First-principles data

PET-OMAD-S (machine-learned potential) gives Al3N2As (space group I-4m2) (+1.5% biaxial strain in the (001) plane) (remark: without LO-TO splitting) a highest optical phonon frequency at Γ of 598 cm^-1. PET-OMat-S (machine-learned potential) gives Mg4In2AsPN8 (space group Pm) (remark: without LO-TO splitting) a highest optical phonon frequency at Γ of 848 cm^-1. SevenNet-0 (machine-learned potential) gives MgTi3Ir4 (space group R-3m, #166) (remark: without LO-TO splitting) a highest optical phonon frequency at Γ of 254 cm^-1. PBEsol predicts that Co2AuSn (space group P4/mmm, #123) (remark: without LO-TO splitting) has a highest optical phonon frequency at Γ of 239 cm^-1. PET-OMat-S (machine-learned potential) predicts that Co3Sn2Sb (space group P4/mmm, #123) (remark: without LO-TO splitting) has a highest optical phonon frequency at Γ of 166 cm^-1. vdW-DF-C09 gives CaScIrPt (space group Amm2, #38) (remark: without LO-TO splitting) a highest optical phonon frequency at Γ of 252 cm^-1. LDA predicts that In2BiAs (space group P-4m2, #115) (remark: without LO-TO splitting) has a highest optical phonon frequency at Γ of 199 cm^-1. PET-OMat-S (machine-learned potential) gives Mn8Sn (space group I4/mmm, #139) (remark: without LO-TO splitting) a highest optical phonon frequency at Γ of 313 cm^-1. SevenNet-l3i5 (machine-learned potential) gives Co6NiTi2Si2 (space group P3m1) (remark: without LO-TO splitting) a highest optical phonon frequency at Γ of 364 cm^-1. HSE06 predicts that NbTaInC (space group P-3m1, #164) (remark: without LO-TO splitting) has a highest optical phonon frequency at Γ of 680 cm^-1. EAM (force field) gives Co4Pd (space group R-3m, #166) (remark: without LO-TO splitting) a highest optical phonon frequency at Γ of 298 cm^-1. PBEsol predicts that CaSi2 (space group P4_332, #212) (on the lattice of SrSi2) (remark: without LO-TO splitting) has a highest optical phonon frequency at Γ of 406 cm^-1. As measured, unstrained CaSi2 (layered Zintl phase, R-3m) has a highest zone-centre phonon of 415 cm⁻¹ (powder, Raman spectroscopy). PBEsol predicts that BaAlGeH (space group P3m1, #156) (+1% uniaxial strain along [0001]) (remark: without LO-TO splitting) has a highest optical phonon frequency at Γ of 1243 cm^-1. In the lab, unstrained BaAlGeH (P3m1) shows a highest zone-centre phonon of 1250 cm⁻¹ (powder, infrared and inelastic neutron scattering). rVV10 gives C18H12Br4 (space group P-1, #2) (at 8 GPa) (remark: without LO-TO splitting) a highest optical phonon frequency at Γ of 3188 cm^-1. PET-OMat-S (machine-learned potential) gives CuHg2GaSe3S (space group Cm, #8) (remark: without LO-TO splitting) a highest optical phonon frequency at Γ of 282 cm^-1. SevenNet-l3i5 (machine-learned potential) predicts that Fe3Pt8 (space group C2/m) (remark: without LO-TO splitting) has a highest optical phonon frequency at Γ of 188 cm^-1. MACE-MPA-0 (machine-learned potential) gives Y2SeH4 (space group R-3m, #166) (remark: without LO-TO splitting) a highest optical phonon frequency at Γ of 1145 cm^-1. SevenNet-l3i5 (machine-learned potential) gives MgBe2Zn3Te6 (space group P3m1) (remark: without LO-TO splitting) a highest optical phonon frequency at Γ of 390 cm^-1. PET-OMat-S (machine-learned potential) predicts that SbNi8CuSn2 (space group P3m1, #156) (remark: without LO-TO splitting) has a highest optical phonon frequency at Γ of 226 cm^-1. CHGNet 0.3.0 (machine-learned potential) predicts that ordered AlP0.5As0.5 (space group P-4m2, #115) (on the lattice of Ga2PAs) (remark: without LO-TO splitting) has a highest optical phonon frequency at Γ of 322 cm^-1. PBEsol predicts that ZnHg5S2Te4 (space group P3m1) (remark: without LO-TO splitting) has a highest optical phonon frequency at Γ of 261 cm^-1. PET-OMat-S (machine-learned potential) gives Nb5MoSi2 (space group P-4m2) (remark: without LO-TO splitting) a highest optical phonon frequency at Γ of 273 cm^-1. r2SCAN predicts that CdMg5SSe5 (space group P3m1) (remark: without LO-TO splitting) has a highest optical phonon frequency at Γ of 371 cm^-1. EAM (force field) predicts that Co12Ag3Pd (space group P-6m2) (remark: without LO-TO splitting) has a highest optical phonon frequency at Γ of 297 cm^-1.